[DFT (r2SCAN)] CdCa₄As (No. 123): volume per atom = 32 Å3/atom
[LAK] LiNbTe2 (P63/mmc): volume per atom = 24 Å3/atom
[SCAN+rVV10] BiAgSr (No. 109): volume per atom = 30 Å3/atom; vs observed: BiAgSr (P63/mmc): volume 29.10 Å³/atom (diffraction)
[vdW-DF] TiHf₃O₈ (No. 12), -0.8% biaxial strain in the (001) plane: volume per atom = 12 Å3/atom
[rVV10] Ti2InSi (P4/mmm): volume per atom = 17 Å3/atom
[DFT (PBEsol)] NiBaPF (No. 129), -0.8% biaxial strain in the (001) plane: volume per atom = 18 Å3/atom
[HISS] CdCN₂ (cadmium cyanamide) (No. 122), +1.5% biaxial strain in the (100) plane: volume per atom = 17 Å3/atom; vs observed: unstrained CdCN2 (R-3m): volume 13.10 Å³/atom (diffraction)
[DFT (r2SCAN)] LiC₂O₂ (No. 12), +1% biaxial strain in the (010) plane: volume per atom = 11 Å3/atom